First-principles data

At the LDA level, Mo4STe7 [P3m1] (-3% uniaxial strain along [0001]) shows a V/N of 22 A^3/atom.
At the r2SCAN level, InZn3Eu [I4mm] shows a magnetization M of 1.4 μ_B/atom.
At the HSE06 level, In2MgSe4 [I-42m] (-0.8% biaxial strain in the (110) plane) shows a computed E_gap of 2.0 eV.
At the PBEsol level, Hg4Cd2STe5 [P3m1] shows a Hill-averaged shear modulus GH of 13.76 GPa, a VRH Young's modulus of 37.31 GPa, an elastic tensor component C11 of 65.39 GPa, an elastic tensor component C12 of 33.57 GPa, an elastic tensor component C13 of 29.49 GPa and an elastic tensor component C33 of 72.36 GPa.
According to HSE06, Pd2ZnSi2 [C2/m] has a V/N of 16 A^3/atom.
According to optB86b-vdW, Al2Ga2SnAs2Se [C2] (remark: doubtful: it includes the strain energy of another functional's geometry) has an enthalpy of mixing ΔH_mix from the I-42m end members Ga4SnAs2Se and Al4SnAs2Se of -0.923 meV per atom.
At the r²SCAN+D3(BJ) level, Al2S3 [C2/m] shows a V/N of 22 A^3/atom.
According to HSE06, FrK2TaO4 [I-42m] has a formation energy of -2.3 eV per atom.
According to HSE06, Ga6InP7 [R3m] (+2% biaxial strain in the (0001) plane) has a lowest optical-branch frequency at the BZ center (negative for an imaginary mode) of 42.89 cm⁻¹.
At the PET-MAD-S 1.6+D3(BJ) (machine-learned potential) level, GaIn2Sc4N7 [R3m] shows a formation energy of -1.3 eV per atom.
According to HSE06, ZrCu2SeS2 [Cm] has a crystal density of 5.011 g cm⁻³, an average nearest-neighbor distance ⟨dNN⟩ of 2.356 Å, a lattice parameter a of 18.68 Å, a length of lattice vector b of 3.809 Å, a c-axis length of 6.764 Å and an interaxial angle β in the conventional cell of 95.46 °.
At the HSE06 level, chalcopyrite CuInSe2 [I-42d] (at 1 GPa) shows a computed lowest direct band-gap energy E_dir of 0.798 eV. Experimentally, CuInSe2 (I-42d) at ambient pressure has a band gap of 1.05 eV (optical absorption).